Ca5Zr3F22 (P21212): calculated and measured properties

Volume. Experiment gives 12.21 Å³/atom (296 K, diffraction). Calculations give 12 Å³/atom with r²SCAN+rVV10 and 12.17 Å³/atom with r²SCAN.